tetragonal strontium hafnium oxide (I4/mcm), (100) surface, 11.4 Å film by PBEsol => average nearest-neighbour interatomic distance 2.109 Å, film thickness measured between the outermost atomic centers 10.48 Å, closest atom–atom distance 1.925 Å
ferroelectric orthorhombic zirconium oxide, neutral missing Zr atom, 24-atom cell, O-rich by r2SCAN (remark: doubtful) => formation enthalpy 5.67 eV
Sc4AlN5 (C2/m), (100) surface, 13.6 Å film by PBE => γ_surf 3.30 J m-2
HfZr2Se6 (P-3m1), neutral Zr vacancy, 36-atom cell by PBE+D3(BJ) (remark: doubtful: the moment doesn't fit the electron count, so bands are partly filled on this k-mesh) => net spin magnetization integrated over the cell 1.751 μB, maximum local spin moment 0.187 μB
V2Mn (P-3m1), (0001) surface, 7.8 Å film by SevenNet-l3i5 (machine-learned potential) => γ_surf 3.05 J m-2
MgBiSbO6 (P42nm) by r2SCAN => V/N 12.0 Å^3/atom
ordered Mg0.25Zn0.75O (Pm) by PBEsol => V/N 11.9 Å^3/atom
TaNbC2 (P4/mmm), (110) surface, 4.4 Å film by PBEsol (remark: doubtful) => electronic DOS in a window of about ±0.2 eV centered on the Fermi energy 0.392 states/eV per atom
α-cristobalite SiO2 (P41212), (001) surface, 8.6 Å film by HSE06@PBE => computed smallest direct gap 5.696 eV [observed: bulk SiO2 (P42/mnm): optical gap = 8.75 eV (single crystal, 290 K, optical absorption threshold)]
MgCdF4 (Cmmm), (100) surface, 7.0 Å film by LDA => valence band maximum below the vacuum level 8.66 eV
rocksalt rubidium chloride (Fm-3m), (001) surface, 16.7 Å film by MACE-MPA-0 (machine-learned potential) => γ_surf 0.12 J m-2
BPS2O2 (C2) by PBEsol => electron band mass 0.60 m_0
Hf2Zr4Ni3Pt3Ge6 (P-4m2) by PET-OMat-S (machine-learned potential) => bulk modulus B0 134 GPa
SnPb3O4 (I4mm), sheet, 1 layer by rev-vdW-DF2 => cleavage energy Ecl 0.33 J m-2
LiCoPO4 (I-4), (100) surface, 11.9 Å film by PBEsol => valence band maximum below the vacuum level 5.63 eV
ordered Hf0.75Ti0.25S2 (P2/m), sheet, 2 layers by r²SCAN+D3(BJ) => cleavage energy Ecl 0.37 J m-2